Computed values

## Li2BaCdSb2 (space group C2/m)
HSE06 hybrid DFT results
volume: 26 A^3/atom

## Sc5Ga3N8 (space group P4mm)
SG4 results
volume: 11 A^3/atom

## YCuAu2 (space group P4/mmm)
optB86b-vdW results
volume: 19 A^3/atom

## NiS (space group Fm-3m)
DFT (PBEsol) results
volume: 13 A^3/atom
experiment: NiS (R3m): volume 13.96 Å³/atom (diffraction)

## Pd5Al (space group P4/mmm)
HSE06 hybrid DFT results
volume: 15 A^3/atom

## Heusler Co2MnGa (space group Fm-3m), uniaxially strained by -0.8% along [110]
MACE-MPA-0 (machine-learned potential) results
volume: 12 A^3/atom

## BaMg2O3 (space group Immm)
DFT-LDA results
volume: 13 A^3/atom

## Mg2CdO3 (space group P-3m1), -0.8% biaxial strain in the (10-10) plane
PET-MAD-S 1.6 (machine-learned potential) results
volume: 10 A^3/atom